tetragonal Au2NbPd9 (P4/mmm) / DFT-r2SCAN / unsigned quadrupole coupling constant (QCC) of Au 33.6 MHz / highest Au NQR frequency 16.8 MHz
rhombohedral B6O18RhSr6Y (R-3), neutral Y vacancy, Y-rich limit / DFT-r2SCAN (remark: ends as Sr on Y's site beside a vacancy of Sr) / formation enthalpy 11.98 eV
tetragonal Ba3O5Si (I4/mcm), Ba-site La, 8h site at (0.18, 0.68, 0), under the most favorable growth conditions for the defect / r2SCAN with HSE06 band edges (remark: further charges may be stable) / energy of defect formation with the Fermi level at the gap centre -0.24 eV
ZrSe3(101) covered by PdSe2(001) / r2SCAN+rVV10 with HSE06 band edges / CBM of PdSe2 relative to ZrSe3 0.15 eV
alpha-Li2IrO3 (C2/m) / DFT-r2SCAN / calculated VBM–CBM gap 0.15 eV [experiment: band gap 0.34 eV (optical conductivity onset)]
tetragonal Ga2GeMgN4 (I-42m), Ge-site Al, growth conditions most conducive to defect formation / r2SCAN with HSE06 band edges / energy of defect formation with the Fermi level at the gap centre 0.96 eV
2H-LiNbS2, holes in the valence band / r2SCAN + spin-orbit coupling (remark: The undoped crystal's own electrons and holes change the coefficient by 10 μV/K or more up to 10¹⁸ per cm³ at 900 K, and the second set's often at heavier doping and lower temperature too. Those values hang on the gap, and on giving electrons and holes the same relaxation time. r2SCAN usually makes a gap too narrow. HSE06 gives these bands a gap of 1.14 eV) / largest ratio of power factor to scattering time at 900 K with a thermopower of at least 100 μV/K in magnitude 25 ×10¹⁰ W/(m K² s)
orthorhombic AlAuCu14 (Amm2) / DFT-r2SCAN / zz component of the Au electric-field-gradient tensor in its principal axis system -6.93 ×10²¹ V/m² / asymmetry parameter of the electric field gradient at Au 0.53 / unsigned quadrupole coupling constant (QCC) of Au 91.7 MHz / highest Au NQR frequency 47.9 MHz
Ba2MgPtO6 (Fm-3m) / DFT-HSE06 / calculated VBM–CBM gap 0.68 eV
a-Ti0.3333O0.6667, Ti-site Co, site-averaged, EF at VBM, referenced to fcc Co and ω-Ti / DFT-r2SCAN (remark: the same calculation in HSE06 failed its lab check; a learned potential made the glass) / E_f (q = -1) 8.55 eV / E_f (q = -2) 10.48 eV / E_f (q = -3) 13.58 eV
tetragonal GeIrSr (P4/nmm) / r2SCAN+rVV10 / magnetic moment per atom 0.00 μB per atom
monoclinic Ba8N2Pt (C2/c) / r2SCAN+rVV10 / number of electrons outside the atoms per formula unit 0.29
monoclinic ordered SnSe0.25S0.75 (Pm), holes in the valence band / HSE06 + spin-orbit coupling / peak τ-scaled power factor σS²/τ at 600 K 17 ×10¹⁰ W/(m K² s)
Ca2YZn (P4mm) / DFT-r2SCAN / asymmetry parameter of the electric field gradient at Y 0.00 / asymmetry parameter of the electric field gradient at Zn 0.00
orthorhombic HfNi10Sc (Pmmm) / r2SCAN + spin-orbit coupling / magnetocrystalline anisotropy constant 0.22 MJ/m³ / MCA energy 0.021 meV per magnetic atom / anisotropy field Ba 2.1 T / dimensionless magnetic hardness (κ) 2.02 / theoretical limit of the magnetic energy product (BH)_max 14 kJ/m³
Mg5Ga2 on BeTe(110) / r2SCAN with HSE06 band edges (remark: this method failed its lab check) / p-type Schottky barrier 1.13 eV